Calculations on a (001)-oriented surface of S-phase Al₂CuMg (3.6 Å film) with DFT (PBE) yield a work function of 4.1 eV.
With r2SCAN meta-GGA, we obtain for a (100)-oriented surface of Pd₂LaAs₂ (I4/mmm) (6.5 Å film) a work function of 3.9 eV.
With PET-MAD-S 1.6 (machine-learned potential), we obtain for the (110) surface of CdCu2 (I4/mmm) (10.9 Å film) a surface energy of 1.2 J/m².
With PET-OMat-S (machine-learned potential), we obtain for the (010) surface of orthorhombic PtSi (Pnma) (7.2 Å film) a surface energy of 1.4 J/m².
With r2SCAN meta-GGA, we obtain for a (010)-oriented surface of ZnMgO₂ (C2/m) (6.0 Å film) a surface energy of 2.0 J/m².
With DFT (PBEsol), we obtain for alpha-MoSi2 (I4/mmm) a volume of 13 Å³ per atom. Experiment gives it a volume of 13.42 Å³/atom (diffraction).
With LDA (VWN), we obtain for WSSe (P-3m1) a computed band gap of 0.6 eV. When WSSe (P3m1) is measured, the optical gap is 1.84 eV (film, 1 layer, photoluminescence band centre).
Calculations on a neutral Al-on-Zr antisite (Al_Zr) in C14 Al₂Zr (36-atom cell) with DFT (PBE) yield a mean outward shift of the defect site's first shell of neighbours of 0.006 Å and a largest shift of a host atom of 0.132 Å.
With DFT (PBEsol), we obtain for the (10-10) surface of Nb2AlC MAX phase (P63/mmc) (13.5 Å film) a work function of 4.1 eV.
With PBE+D3(BJ), we obtain for a neutral Se vacancy (V_Se) in Hf₂S₃Se (P3m1) (24-atom cell, from the pure elements) a formation energy of 1.8 eV.
With r2SCAN meta-GGA, we obtain for a (001)-oriented surface of CuAg (C2/m) (4.3 Å film) a mean distance to the nearest neighbour of 2.570 Å, a distance between the film's outermost nuclei of 2.728 Å and a shortest distance between two atoms of 2.471 Å.
With bond-order (force field), we obtain for Cd₂SeTe (P3m1) a volume of 31 Å³ per atom.